Simulation summary

Calculations on LT-TiPtGe (+3% biaxial strain in the (110) plane, other dimensions held) with DSH+SOC yield a calculated E_gap of 1.14 eV. As measured, SnS2 (P63mc) has a band gap of 2.22 eV (4-layer polytype, optical absorption). With DD-r²SCANH, we obtain for 4H-SnS2 a calculated E_gap of 2.36 eV.